First-principles data

C₁₀H₂₄N₂NiO₆ (space group C2), at p = 2 GPa
functional: r2SCAN+rVV10
magnetic moment: 0.05 Bohr magnetons per atom

UPTe (space group I4/mmm)
functional: LDA
magnetic moment: 0.46 Bohr magnetons per atom
measured: saturation moment per atom 0.4567 μB (5 K, spontaneous moment from easy-axis magnetisation)

uranium manganese germanide (UMn₂Ge₂) (space group I4/mmm), biaxially strained by +2.4% in the (001) plane
functional: HISS
magnetic moment: 2.26 Bohr magnetons per atom
measured: UMn2Ge2 (I4/mmm): net moment 1.2 μB/atom (roughly, at a low temperature, by pulsed-field magnetisation, on a single crystal)

Mo-Ag-Co compound Mo₂Ag₃Co₃ (space group Amm2)
functional: WC
magnetic moment: 0.03 Bohr magnetons per atom

Ta-W-Fe compound Ta₂WFe (space group P4/mmm), magnetic ordering: ferromagnetic
functional: HISS
magnetic moment: 0.23 Bohr magnetons per atom

Ni3Cu (space group Pmmn)
functional: LDA
magnetic moment: 0.36 Bohr magnetons per atom

Fe2Si (space group P-3m1), -1% biaxial strain in the (0001) plane
functional: LDA
magnetic moment: 0.63 Bohr magnetons per atom

Co4Rh (space group I4/m)
functional: PBEsol
magnetic moment: 1.49 Bohr magnetons per atom

Sc-Fe-Co compound Sc₂FeCo₃ (space group R3̄m), +1.6% (0001) biaxial strain, out-of-plane dimension fixed
functional: PBEsol
remark: doubtful
magnetic moment: 0.68 Bohr magnetons per atom

Co-Mo-Al compound Co₃Mo₂Al (space group P4/mmm), using the Ti₃Mo₂Al cell parameters
functional: PBEsol
magnetic moment: 0.76 Bohr magnetons per atom

FeBaSb₂O₆ (space group R3)
functional: vdW-DF-C09
remark: doubtful: it relaxed to a cell whose proportions differ from the given one's by over 8%
magnetic moment: 0.40 Bohr magnetons per atom

Sc-Hf-Ir-Co compound ScHfIrCo (space group F4̄3m), +2% (110) biaxial strain, out-of-plane dimension fixed
functional: PBEsol
magnetic moment: 0.23 Bohr magnetons per atom

Co-Ni-Cu compound CoNi₄Cu₃ (space group P2/m), biaxially strained by +2% in the (001) plane
functional: LDA
magnetic moment: 0.38 Bohr magnetons per atom

Mn-Fe-Al compound MnFe₄Al₃ (space group P4/mmm), +2% strain along [001], no Poisson relaxation
functional: PBEsol
remark: doubtful: the run may have ended in a false, metastable or unconverged electronic or spin state
magnetic moment: 0.24 Bohr magnetons per atom

AlGaNi₂CoFeHf₂ (space group Pmm2)
functional: r2SCAN
magnetic moment: 0.37 Bohr magnetons per atom

Nb-V-Pb compound NbV₂Pb₆ (space group C222)
functional: r2SCAN
magnetic moment: 0.50 Bohr magnetons per atom

HfZr2VN4 (space group C2)
functional: r2SCAN
magnetic moment: 0.26 Bohr magnetons per atom

NiFe3O6 (space group Cmmm)
functional: vdW-DF
remark: not the ground state; doubtful: the cell isn't fully relaxed
magnetic moment: 0.73 Bohr magnetons per atom

Ru-Co-Ni compound RuCoNi₂ (space group Imm2), ε_[001] = +1.5%, uniaxial
functional: r2SCAN
magnetic moment: 1.01 Bohr magnetons per atom

Nb-Fe-Ir compound NbFe₆Ir (space group P4/mmm)
functional: PBEsol
magnetic moment: 1.68 Bohr magnetons per atom

ZnMnPb₂O₂SeS (space group P3m1)
functional: Hartree-Fock
magnetic moment: 0.62 Bohr magnetons per atom

Ru-Ni-Cu compound RuNi₅Cu₂ (space group P6̄m2)
functional: r2SCAN
magnetic moment: 0.56 Bohr magnetons per atom

Mn-Cu-Pb compound Mn₂CuPb (space group F4̄3m)
functional: MVS
magnetic moment: 0.10 Bohr magnetons per atom

vanadium cobalt germanide (VCo₆Ge₆) (space group P6/mmm)
functional: r2SCAN
magnetic moment: 0.64 Bohr magnetons per atom

CoNiAl (space group I4mm)
functional: LDA
magnetic moment: 0.21 Bohr magnetons per atom

Fe2SiGe (space group P21)
functional: AM05
magnetic moment: 0.46 Bohr magnetons per atom
measured: FeSi0.5Ge0.5 (alloy, cubic FeSi type, P213): saturation moment per atom 0.1 μB (polycrystal, 5 K, spontaneous moment, SQUID magnetometry)

Cr-Au-Cu compound Cr₂Au₃Cu (space group P4/mmm)
functional: r2SCAN
remark: not the ground state
magnetic moment: 1.38 Bohr magnetons per atom

molybdenum manganese chromium oxide (MoMnCrO₆) (space group P312)
functional: HSE06
remark: not the ground state
magnetic moment: 0.78 Bohr magnetons per atom

Y2Ni3MnGe4 (space group P-4m2)
functional: PBEsol
magnetic moment: 0.23 Bohr magnetons per atom

layered lithium chromium oxide (space group R3̄m), ε_[0001] = +1.6%, uniaxial
functional: r2SCAN
remark: not the ground state
magnetic moment: 0.75 Bohr magnetons per atom

hafnium titanium vanadium oxide (HfTi₂VO₈) (space group C222), biaxially strained by +1.6% in the (100) plane
functional: SCAN
magnetic moment: 0.08 Bohr magnetons per atom

copper iron aluminum oxide (Cu₂FeAlO₄) (space group P3̄m1), biaxially strained by +3% in the (101̄0) plane
functional: HSE06
magnetic moment: 0.12 Bohr magnetons per atom